| formula | symmetry | case | lab value | functional | result |
|---|---|---|---|---|---|
| Mg17Zn9RuO27 | R3m | - | - | r²SCAN | mass density 4.98 g cm⁻³; formation energy ΔEcp relative to the most competing phases 62 meV per atom; cohesive energy per atom 4.71 eV/atom |
| merwinite (Ca₃MgSi₂O₈) | - | - | - | r²SCAN | modulus of rigidity 56 GPa; E-modulus 143 GPa |
| TaPd12In3 | I4/mmm | (102) surface | - | r²SCAN | E_vac − EF 4.74 eV |
| N1 Si1 Ti3 | #63 | species: O2 | - | r²SCAN | energy released on O₂ uptake 9.88 eV per molecule; gravimetric O₂ uptake in the first step 4.0 % |
| Sc2Te3 | Fddd | start: HSE06 | - | GW (G0W0@HSE06) | calculated energy gap 1.06 eV |
| Co1 V8 | #12 | - | - | r²SCAN | atomic volume 12.8 Å3/atom |
| ordered Cd₀.₈Zn₀.₂Te | #82 | - | - | r2SCAN+rVV10 | heat of formation -0.52 eV/atom |
| NiFeV4O12 | C2 | - | - | r²SCAN | flatness of the equilibrium crystal habit 1.025 |
| Hf3 O1 Zn1 | #63 | (010) surface | - | r2SCAN+rVV10 | surface energy per unit area 1.87 J m⁻² |
| Ca9 O2 Sn3 | #164 | - | - | r²SCAN | bulk modulus 49 GPa |
| Ba2 O3 Pd1 | #71 | - | - | r²SCAN | calculated energy gap 0.29 eV |
| O1 Zr6 | #162 | - | - | r²SCAN | magnetization M 0.00 Bohr magnetons per atom |
| ZrSi2 | Cmcm | (131) surface | - | r²SCAN | surface energy per unit area 1.62 J m⁻² |
| O3 P1 Rb1 | #62 | - | O3 P1 Rb1 (P21/c): formation enthalpy = -1237 kJ/mol (298.15 K, National Bureau of Standards evaluation of decomposition pressures) | HSE06 | heat of formation -2.35 eV/atom |
| C1 Mo27 Si36 | #44 | non-spin-polarized | - | r²SCAN | heat of formation -0.35 eV/atom |
| La1 Ni1 Si2 | #63 | (100) surface, non-spin-polarized | - | r²SCAN | surface energy per unit area 1.47 J m⁻² |
| CuAlTeS | Cc | - | - | HSE06 | calculated min. direct gap 2.51 eV |
| Co4 Ga3 Ge1 | #229 | (110) surface | - | RPBE | RPBE adsorption energy of N 0.58 eV |
| P1 Sb3 Sn2 Zn2 | #5 | (001) surface | - | r²SCAN | surface energy per unit area 0.54 J m⁻² |
| Ca2 Ga2 Ge1 O7 | #4 | (10-2) surface | - | r²SCAN | surface energy per unit area 0.99 J m⁻² |
| Br1 Cl1 Pt1 | #166 | (01-12) surface | - | r2SCAN+rVV10 | surface energy per unit area 0.16 J m⁻² |
| Ag1 B1 Hg2 Se4 | #82 | (110) surface, slab: large | - | the study of adsorption in HSE06+D4 (starting from r2SCAN+rVV10's structures) | HSE06-D4 adsorption energy of H₂O -0.60 eV |
| Li1 Na3 O5 Te1 | #2 | (110) surface, atoms: as cut | - | r2SCAN+rVV10 | ionisation potential from a semi-local functional 5.55 eV; semilocal electron affinity χ = E_vac − EC 2.39 eV |
| As8 Cd1 Ge16 P24 Zn15 | #1 | (1-10) surface | - | r²SCAN | surface energy per unit area 0.86 J m⁻² |